Formula & Space group & Functional & Result & observed \\
\hline
tin dioxide & No. 10 & LDA & static permittivity 10 & SnO2 (P42/mnm): static permittivity 9 (ceramic) \\
zinc cyanamide & No. 160 & r2SCAN & volume 14 Å³ per atom & ZnCN2 (I-42d): volume 13.16 Å³/atom (293 K, diffraction) \\
CsTeO$_{3}$ & No. 225 & r2SCAN & energy of formation -1.1 eV per atom & - \\
CaHgB4O8 & P-1 & r2SCAN & volume 12 Å³ per atom & - \\
Te$_{7}$O$_{12}$F$_{4}$ & No. 15 & r2SCAN+rVV10 & density 5.57 g/cm³; energy above competing phases 35 meV/atom; cohesive energy 3.76 eV/atom & - \\
CaMg4O5 & R-3m & HSE06 & volume 10 Å³ per atom & - \\
GaGe2P & R3m & HSE06 & volume 22 Å³ per atom & - \\
ZrScS$_{2}$ & No. 194 & r2SCAN & density 4.65 g/cm³; energy above competing phases 72 meV/atom; states at Fermi level 0.53 per eV per atom & - \\
ordered ZrTe$_{2.5}$S$_{0.5}$ & No. 6 & r2SCAN+D4 & volume 29 Å³ per atom & - \\
GaSeCl & No. 58 & r2SCAN+rVV10 & energy of formation -1.0 eV per atom & - \\
tantalum carbosulfide & No. 160 & PBE & volume 18 Å³ per atom & - \\
B$_{3}$AsSe$_{6}$ & No. 148 & r2SCAN & energy of formation -0.1 eV per atom & - \\
H3AsO3 & R-3 & HSE06 & theoretical least direct gap 5.51 eV & - \\
rhodium ditelluride & No. 58 & PBEsol, fully quasi-harmonic & mean linear thermal expansion at 300 K in the full quasi-harmonic approximation by PBEsol 7.3 10⁻⁶/K & - \\
ZnYCsSe$_{3}$ & No. 63 & r2SCAN+rVV10 & static permittivity 10 & - \\
BiTaO4 & Pnna & DD-r2SCANH with spin-orbit coupling & theoretical band gap 4.8 eV & BiTaO4 (P-1): band gap 2.77 eV (powder, UV-visible diffuse reflectance) \\